{"compound": "InB4NAs4", "space_group": "R3m, #160", "system": "+1.2% (10-10) biaxial strain", "method": "DFT (PBEsol)", "E_strained − E_unstrained [meV/atom]": 3.957, "mean biaxial stress (tension positive) [GPa]": 3.679}
{"compound": "AgNCO", "space_group": "P21/m", "measured": "volume = 14.89 Å³/atom (diffraction)", "method": "HSE06+D3(BJ)", "mean atomic volume [Å^3/atom]": 15.0}
{"compound": "ScHfZnIn", "space_group": "P4mm", "method": "DFT (PBEsol)", "remark": "without LO-TO splitting", "maximum zone-center phonon frequency (no LO-TO splitting) [cm⁻¹]": 208}
{"compound": "LiC2S2", "space_group": "C2/m, #12", "method": "DFT (PBEsol)", "remark": "doubtful", "static ε_r": 9.8}
{"compound": "Al2B3N5", "space_group": "R3m, #160", "system": "biaxially strained by -2.25% in the (0001) plane, cell otherwise fixed", "method": "HSE06+BSE", "589 nm refractive index with excitonic contributions included": 2.132}
{"compound": "Nb4AsP3", "space_group": "Pmm2", "system": "-4.5% biaxial strain in the (001) plane", "method": "MS-PBEl", "mean atomic volume [Å^3/atom]": 15.5}
{"compound": "LaGaIn2O6", "space_group": "R-3", "method": "DFT (PBEsol)", "static ε_r": 14.8}
{"compound": "α-B", "space_group": "R-3m, #166", "system": "-2.4% (0001) biaxial strain", "measured": "unstrained B (R-3m): volume = 7.32 Å³/atom (diffraction)", "method": "OFR2", "mean atomic volume [Å^3/atom]": 7.0}
{"compound": "GaIrTiMg", "space_group": "F-43m, #216", "system": "using the MgTiIrAl cell parameters", "method": "SCAN+rVV10", "calculated smallest direct gap [eV]": 1.289}
{"compound": "Ni2IrSr2", "space_group": "Immm, #71", "method": "PBEsol+DMFT", "largest paramagnetic-state d-shell local moment at long times [μB]": 0.110, "maximum instantaneous local moment of a d shell [μB]": 0.971, "quasiparticle mass renormalization": 1.386}
{"compound": "PdRb2F5", "space_group": "P4/mmm, #123", "method": "r2SCAN meta-GGA", "mean atomic volume [Å^3/atom]": 19.3}
{"compound": "Na3H2F", "space_group": "Immm, #71", "system": "P = 1.5 GPa", "method": "DFT (PBEsol)", "mean atomic volume [Å^3/atom]": 12.6}
{"compound": "ZnCuPt2", "space_group": "P4/mmm, #123", "method": "DFT (PBEsol)", "wavenumber of the lowest-lying optical phonon at the Brillouin zone centre (negative if imaginary) [cm⁻¹]": 103.0, "ab-plane electron-phonon resistivity at room temperature [micro-ohm cm]": 5.663, "ρ_ph(300 K) along c [micro-ohm cm]": 4.342, "λ_ep": 0.191, "electron mean free path at room temperature [nm]": 20.79}
{"compound": "Sn2CAs4", "space_group": "Aea2, #41", "method": "r2SCAN meta-GGA", "calculated VBM–CBM gap [eV]": 0.00}
{"compound": "GaAlS3", "space_group": "Cmc21", "method": "HSE06+D3(BJ)", "remark": "doubtful", "m_e* [m_e]": 0.43}
{"compound": "TiMnCu2S2Se2", "space_group": "Fmm2, #42", "method": "PET-OMat-S+D3(BJ) (machine-learned potential)", "remark": "not the ground state", "compression modulus [GPa]": 76}
{"compound": "CuAl2-type NiTa2", "space_group": "I4/mcm, #140", "method": "HSE06 hybrid DFT", "E_f [eV atom⁻¹]": -0.22}
{"compound": "Zn3NiLi4", "space_group": "P4/mmm, #123", "method": "DFT (PBEsol)", "DOS within ~0.2 eV of E_F [states/eV per atom]": 0.393}
{"compound": "CuNi2Ru", "space_group": "P-6m2, #187", "method": "r2SCAN+rVV10", "mean atomic volume [Å^3/atom]": 11.5}
{"compound": "CuMgSr", "space_group": "P4/nmm, #129", "method": "rev-vdW-DF2", "mean atomic volume [Å^3/atom]": 25.9}
{"compound": "Sc2CF2", "space_group": "R-3m, #166", "system": "biaxially strained by +2.25% in the (0001) plane, cell otherwise fixed", "method": "rVV10", "calculated smallest direct gap [eV]": 1.481}
{"compound": "Ga7P3As3Sb", "space_group": "R3m, #160", "method": "GW (G₀W₀@r2SCAN)", "calculated VBM–CBM gap [eV]": 0.87}
{"compound": "PtRhTa", "space_group": "P63/mmc, #194", "system": "using the TaRhCo cell parameters", "method": "DFT (PBEsol)", "remark": "without LO-TO splitting", "maximum zone-center phonon frequency (no LO-TO splitting) [cm⁻¹]": 281}
{"compound": "Cd2NiCo", "space_group": "P4/mmm, #123", "method": "SevenNet-0 (machine-learned potential)", "remark": "doubtful: it relaxed to a cell whose proportions differ from the given one's by over 8%", "wavenumber of the lowest-lying optical phonon at the Brillouin zone centre (negative if imaginary) [cm⁻¹]": -53.00}
{"compound": "Al3PAs2", "space_group": "P63mc", "method": "DFT (PBEsol)", "E_f [eV atom⁻¹]": -0.47}
{"compound": "Ni2Ru2Mo", "space_group": "I4mm, #107", "system": "+3% [001]/[110] shear strain", "method": "PET-OMat-S (machine-learned potential)", "wavenumber of the lowest-lying optical phonon at the Brillouin zone centre (negative if imaginary) [cm⁻¹]": 107.9}
{"compound": "BaNa2S2", "space_group": "P-3m1, #164", "method": "DFT (PBEsol)", "mean atomic volume [Å^3/atom]": 26.5}
{"compound": "SnCdSeO6", "space_group": "P312, #149", "method": "DFT-LDA", "E_f [eV atom⁻¹]": -1.19}
{"compound": "ordered In0.625Al0.125Ga0.25N", "space_group": "Cm, #8", "method": "DFT-LDA", "remark": "doubtful: it includes the strain energy of another functional's geometry", "E_f [eV atom⁻¹]": -0.65}
{"compound": "ordered Sn0.25Si0.75O2", "space_group": "Pmmm, #47", "system": "using the GeSi3O8 cell parameters", "method": "r2SCAN meta-GGA", "average nearest-neighbor distance [Å]": 1.753, "⟨d⟩ from the Sn site to its 6 NNs [Å]": 1.923}
{"compound": "ordered Mg0.5Cd0.25Zn0.25S", "space_group": "R3m, #160", "method": "DFT (PBEsol)", "remark": "doubtful", "average electronic part of the relative permittivity": 7.399, "isotropically averaged refractive index n(λ → ∞)": 2.720}
{"compound": "CuKS", "space_group": "P-6m2, #187", "method": "r2SCAN meta-GGA", "wavenumber of the lowest-lying optical phonon at the Brillouin zone centre (negative if imaginary) [cm⁻¹]": 115.7, "in-plane (⊥ c) lattice thermal conductivity at room temperature [W/m·K]": 5.239, "lattice thermal conductivity parallel to c (300 K) [W/m·K]": 2.308}